First-principles data

With PET-OMat-S (machine-learned potential), we obtain for AlSb2GaN4 (I-4) a lowest optical phonon at the zone centre (negative if imaginary) of -273.4 cm⁻¹.
With GFN1-xTB (tight binding), we obtain for CoNi₆PtSi₈ (Pm) (-2% biaxial strain parallel to (001)) (remark: doubtful: it relaxed to a cell whose proportions differ from the given one's by over 8%) a volume of 13.7 Å³ per atom.
With vdW-DF-C09, we obtain for HfPbSc (P4/nmm) a density of states within about 0.2 eV of the Fermi level of 0.630 states/eV per atom.
Calculations on TaTi₆Zr (Amm2) with MACE-MPA-0 (machine-learned potential) yield a bulk modulus of 134 GPa.
Calculations on GaInSeTe (P6̄m2) with MACE-MPA-0+D3(BJ) (machine-learned potential) yield a lowest optical phonon at the zone centre (negative if imaginary) of 22.51 cm⁻¹.
Calculations on Cu₃Ni₂ (Immm) with DFT-HSE06 yield a computed band gap of 0.00 eV.
Calculations on Al₃Ga₂P₅ (R3m) (+3.6% [112̄0] uniaxial strain) with PET-MAD-S 1.6 (machine-learned potential) yield a volume of 20.8 Å³ per atom.
Calculations on C₁₆H₁₁BrO (P2₁/c) (pressurized to 1.5 GPa) with HSE06+D3 yield a computed band gap of 2.59 eV.
Calculations on FeCo2Rh (I-4m2) with SevenNet-l3i5 (machine-learned potential) yield a volume of 11.5 Å³ per atom.
With DFT-r2SCAN, we obtain for Rh2MnIn (P4/mmm) a volume of 15.3 Å³ per atom.
With DFT-HSE06, we obtain for B₂Mo₂Ta (P4/mbm) (+2.4% biaxial strain parallel to (001)) a volume of 12.1 Å³ per atom.
With vdW-DF2, we obtain for LaY3Hf4O14 (R-3m) (-1% biaxial strain in the (0001) plane) a mean electron mass of 0.69 electron masses.
Calculations on Al₆SSe₅ (P3m1) (biaxially strained by +3% in the (0001) plane, cell otherwise fixed) with EV93 yield a hole mass (harmonic mean over directions) of 0.771 m_e.
Calculations on IrCu8 (I4/mmm) with SevenNet-l3i5 (machine-learned potential) yield an energy of formation of 0.08 eV per atom.
With PET-OMat-S (machine-learned potential), we obtain for Ba4Pd4Li3AgZn4 (R3m) an energy of formation of -0.41 eV per atom.
Calculations on NiNbO3 (R-3c) with DFT-r2SCAN (remark: doubtful: two programs disagree under PBEsol) yield a reflectance at 589 nm of 22.62 %, an extinction coefficient at 589 nm of 1.110 and an extinction coefficient at 193 nm of 1.343.
Calculations on Kr (krypton) (Fm3̄m) with MACE-MPA-0+D3(BJ) (machine-learned potential) yield a volume of 49.0 Å³ per atom.
Calculations on C₁₀H₂F₄O₂Se (P1̄) with HSE06+D3 yield a density of 2.191 g/cm³, a mean distance to the nearest neighbour of 1.315 Å, a lattice constant a of 5.687 Å, a lattice constant b of 8.545 Å, a lattice constant c of 10.92 Å and a mean distance from the Se site to its 2 nearest neighbours of 1.853 Å.
When unstrained AgF2 (alpha-AgF2, Pbca) is measured, the band gap is 2.2 eV (ceramic, spectroscopic ellipsometry). Calculations on AgF2 (Cmce) (+1.5% biaxial strain in the (010) plane) with TM yield a computed band gap of 0.00 eV.
With MS1, we obtain for FePb₄ (P4/mcc) a spin polarisation near the Fermi level of -9.02 % and a largest spin moment on one atom of 2.724 μB.
Calculations on Sr3WO6 (Fm-3m) (at 3 GPa) with PBE0@PBE yield a computed band gap of 5.30 eV.
With MACE-MPA-0+D3(BJ) (machine-learned potential), we obtain for InS₃Si (P3̄1m) (+1% [11̄00] uniaxial strain) a volume of 21.7 Å³ per atom.
Calculations on CdTa₂O₆ (cadmium metatantalate) (C2/m) with DFT-HSE06 yield a computed band gap of 5.42 eV.
Calculations on Ba₂Cl₂PTl (P6̄m2) (-2.25% [11̄00] uniaxial strain) with MACE-MPA-0 (machine-learned potential) (remark: without LO-TO splitting) yield a top optical phonon of 238 cm⁻¹.